Calculated properties

DFT (r2SCAN) run on Na4 O8 Pt3 in R-3m finished: modulus of elasticity in shear = 34 GPa, Young's modulus E = 91 GPa
DFT (r2SCAN) run on Al3 Cl1 K4 O12 Si3 in P-43n finished: modulus of elasticity in shear = 36 GPa, Young's modulus E = 93 GPa
r²SCAN+U run on manganese selenate in Cmcm finished: modulus of elasticity in shear = 32 GPa, Young's modulus E = 82 GPa
DFT (r2SCAN) run on aluminum antimonide finished: modulus of elasticity in shear = 33 GPa, Young's modulus E = 82 GPa [experiment: shear modulus 32.5 GPa (isotropic average), Young's modulus 83 GPa (polycrystal, 298 K)]
DFT (r2SCAN) run on B1 Fe4 Th1 in P6/mmm finished: modulus of elasticity in shear = 81 GPa, Young's modulus E = 206 GPa
DFT (r2SCAN) run on Mn2Co3Si in Cmmm finished: modulus of elasticity in shear = 124 GPa, Young's modulus E = 310 GPa
DFT (r2SCAN) run on cobalt monoboride in Pnma finished: modulus of elasticity in shear = 164 GPa, Young's modulus E = 422 GPa
DFT (r2SCAN) run on B2 C6 Ca1 in Fmm2 finished: modulus of elasticity in shear = 89 GPa, Young's modulus E = 220 GPa
DFT (r2SCAN) run on Ba3 N3 W1 in P6_3/m finished: modulus of elasticity in shear = 23 GPa, Young's modulus E = 58 GPa
DFT (r2SCAN) run on LiLaNi in Cmcm finished: modulus of elasticity in shear = 13 GPa, Young's modulus E = 33 GPa
DFT (r2SCAN) run on Co3 Hf2 Ni4 in C2/m finished: modulus of elasticity in shear = 82 GPa, Young's modulus E = 216 GPa
r²SCAN+rVV10 run on Ga1 Li1 Se4 Sn1 in I-4 finished: modulus of elasticity in shear = 16 GPa, Young's modulus E = 41 GPa
r²SCAN+U run on cubic SrVO3 finished: modulus of elasticity in shear = 103 GPa, Young's modulus E = 263 GPa [experiment: shear modulus 90 GPa, Young's modulus 224 GPa]
DFT (r2SCAN) run on Ni9 Sn2 V1 in P4/mmm finished: modulus of elasticity in shear = 92 GPa, Young's modulus E = 239 GPa
DFT (r2SCAN) run on KLiBeH4 in P63 finished: modulus of elasticity in shear = 13 GPa, Young's modulus E = 34 GPa
r²SCAN+rVV10 run on Pb3 Si1 Te4 in Pm-3m finished: modulus of elasticity in shear = 30.5 GPa, Young's modulus E = 75 GPa
r²SCAN+rVV10 run on zinc-blende mercury telluride finished: modulus of elasticity in shear = 13 GPa, Young's modulus E = 36 GPa [experiment: shear modulus 14.6 GPa (290 K, Hill average from single-crystal stiffnesses), Young's modulus 39.4 GPa (290 K, Hill average from single-crystal stiffnesses)]
DFT (r2SCAN) run on lithium orthoantimonate in P2/c finished: modulus of elasticity in shear = 64 GPa, Young's modulus E = 158 GPa
r²SCAN+rVV10 run on CdZn4Se5 in I-4m2 finished: modulus of elasticity in shear = 25 GPa, Young's modulus E = 67.1 GPa
r²SCAN+rVV10 run on β-LiAsSe2 finished: modulus of elasticity in shear = 18 GPa, Young's modulus E = 43 GPa
r²SCAN+U run on TlCo3O6 in C2/m finished: modulus of elasticity in shear = 69 GPa, Young's modulus E = 177 GPa
r²SCAN+U run on Mg1 Mn1 O3 in R-3 finished: modulus of elasticity in shear = 103 GPa, Young's modulus E = 260 GPa
DFT (r2SCAN) run on Ti6Ni7Al16 in Fm-3m finished: modulus of elasticity in shear = 104 GPa, Young's modulus E = 251 GPa
r²SCAN+rVV10 run on K2SiAs2 in Ibam finished: modulus of elasticity in shear = 12 GPa, Young's modulus E = 31 GPa